Calculated properties

NiTc2O6 (P42/mnm) was studied in r2SCAN+U, where its V/N equals 10.5 A^3/atom.
CaMn2N2 (Immm) (start: r²SCAN) was studied in spin-polarised G₀W₀@r2SCAN (with PBE+U's spin-orbit coupling added), where its QP gap Eg (G0W0/r2SCAN, with spin-orbit interaction) equals 0.62 eV, its CBM exchange splitting Δex (G₀W₀/r²SCAN + SOC) equals 0.00 eV and its r2SCAN+G0W0+SOC separation between the conduction band edge and the lowest unoccupied d state equals 0.00 eV.
BaO2 (barium dioxide) (P6_3/mmc) was studied in r2SCAN meta-GGA, where its V/N equals 19.8 A^3/atom. Experimentally, BaO2 (I4/mmm) has a volume of 16.52 Å³/atom (diffraction).
Within r2SCAN meta-GGA, Sm3Lu3MoTe2 (Pnma) (remark: 4f moments left out; the magnetic order is undecided) is found to have a maximum local magnetic moment of 0.06 μB, a Js of 0.02 T, a spin polarization ratio at the Fermi energy (absolute value) of 15 % and an E(lowest non-FM order) − E(FM) of 1 meV per magnetic atom.